PBEsol run on Mg4S2SeTe (P3m1) finished: energy of formation = -1.19 eV/atom
MACE-MPA-0 (machine-learned potential) run on β-cobalt metal finished: volume = 10.9 Å³/atom; vs measured: volume 11.17 Å³/atom (diffraction)
PBE run on C3Sn (P-4m2) finished: energy of formation = 1.45 eV/atom
HSE06@PBE run on YAuOS (P3m1) finished: computed band gap = 1.19 eV
r2SCAN+D3(BJ)-ATM run on SbI3Cl8 (P-1) finished: volume = 32.0 Å³/atom; vs measured: volume 31.29 Å³/atom (diffraction)
r²SCAN run on cadmium indium telluride (P1) finished: energy of formation = -0.50 eV/atom
PBEsol run on HfTi3O8 (Cmmm), under biaxial strain of +1% in the (001) plane finished: energy relative to the unstrained cell = 2.233 meV/atom, mean in-plane stress, positive in tension = 3.585 GPa
PBEsol run on Mn3ZnN (Pm-3m), under biaxial strain of -1% in the (001) plane finished: density = 7.953 g/cm³, mean distance to the nearest neighbour = 2.003 Å, shortest distance from Zn to its first shell of neighbours = 2.609 Å, longest distance from Zn to its first shell of neighbours = 2.629 Å, strain normal to the (001) plane = 0.510 %
PBEsol run on SrHgCl3 (R3c) (remark: without LO-TO splitting) finished: top optical phonon = 201 cm-1
SevenNet-l3i5 (machine-learned potential) run on NaCl-type gallium monophosphide finished: volume = 16.6 Å³/atom; vs measured: GaP (F-43m): volume 20.24 Å³/atom (diffraction)
PBEsol run on KLaNBr (R3m), (11-20)-plane biaxial strain: +1.6%, cell clamped out of plane (remark: without LO-TO splitting) finished: top optical phonon = 364 cm-1
vdW-DF-cx run on BiSbGa2Te6 (Pm), uniaxial strain ε = -1.5% along [010] finished: density of states within about 0.2 eV of the Fermi level = 0.357 states/eV per atom
r²SCAN run on trimagnesium diphosphide (P-3m1) finished: elastic constant C13 = 30.75 GPa, elastic constant C33 = 111.1 GPa, elastic constant C44 = 32.51 GPa, Poisson's ratio (Hill average) = 0.300, longitudinal speed of sound in a polycrystal = 6.787 km/s, transverse speed of sound in a polycrystal = 3.629 km/s
LDA run on gallium(III) phosphate (I-4) finished: bulk modulus = 26 GPa
r²SCAN run on Ni3Fe (Pmmn) finished: density of states within about 0.2 eV of the Fermi level = 0.710 states/eV per atom, spin polarisation near the Fermi level = -62.82 %, largest spin moment on one atom = 3.112 μB; vs measured: Ni3Fe (Pm-3m): ordered moment 2.75 μB (for Fe, neutron diffraction)
optB86b-vdW run on Ta3WO8 (Cmmm) finished: density of states within about 0.4 eV of the Fermi level = 0.422 states/eV per atom
PET-OMAD-S (machine-learned potential) run on rock-salt HgS (Fm-3m), started as R3m (remark: doubtful: it includes the strain energy of another functional's geometry) finished: energy relative to the Cmcm structure = -90.24 meV/atom
PBE run on TaVO5 (Pm) finished: hole mass (harmonic mean over directions) = 2.172 m_e
PBEsol run on cubic perovskite strontium ferrate(IV) finished: elastic constant C44 = 109.8 GPa, largest spin moment on one atom = 2.786 μB, Poisson's ratio (Hill average) = 0.251, longitudinal speed of sound in a polycrystal = 7.274 km/s, transverse speed of sound in a polycrystal = 4.193 km/s, elastic Debye temperature = 624.4 K; vs measured: ordered moment 2.7 μB (cubic perovskite, for Fe, spiral order, near-stoichiometric oxygen)
PBE+D3 run on MgZnTe2 (P3m1), under biaxial strain of +1.2% in the (0001) plane finished: hole mass (harmonic mean over directions) = 0.310 m_e, energy relative to the unstrained cell = 2.063 meV/atom, mean in-plane stress, positive in tension = 0.913 GPa
PBE run on Co2AgAl3 (Cm), at 4.5 GPa finished: density of states within about 0.2 eV of the Fermi level = 0.530 states/eV per atom
PBEsol run on Y2Se2Te (I-4m2) finished: energy of formation = -1.48 eV/atom
SevenNet-0 (machine-learned potential) run on Mg10ZnPb (P-62m), -0.75% biaxial strain in the (0001) plane finished: energy relative to the unstrained cell = 0.314 meV/atom, mean in-plane stress, positive in tension = -0.299 GPa
r²SCAN run on Mn3Co3Pt2 (P4mm), uniaxial strain ε = +2.4% along [110] (remark: not the ground state) finished: net moment = 2.27 μB/atom
LDA run on InCuO (C2/c), at 2.5 GPa (remark: doubtful: the average over energy may be far from the value at the Fermi level itself, and can even change the other way) finished: density of states within about 0.4 eV of the Fermi level = 0.211 states/eV per atom
PBEsol run on Fe3MnPtNi (P4mm), -0.75% biaxial strain in the (001) plane (remark: doubtful) finished: strain normal to the (001) plane = 0.708 %
r²SCAN run on Mn2CoNi (Pmmm) finished: net moment = 0.33 μB/atom
HSE06 run on Ge2SSe, sheet finished: electron affinity = 3.05 eV
LDA run on YSiGeNbSe8 (I-4m2) finished: volume = 24.6 Å³/atom
WC run on PtRu2Ni (P-6m2) finished: density of states within about 0.2 eV of the Fermi level = 1.336 states/eV per atom, mean Fermi velocity = 2.961 10⁵ m/s
r²SCAN run on beta-cuprous mercuric iodide (I-42m) finished: mean electron mass = 0.24 m_e
PBEsol run on TaNbMo2P4 (Pmm2) finished: computed band gap = 0.00 eV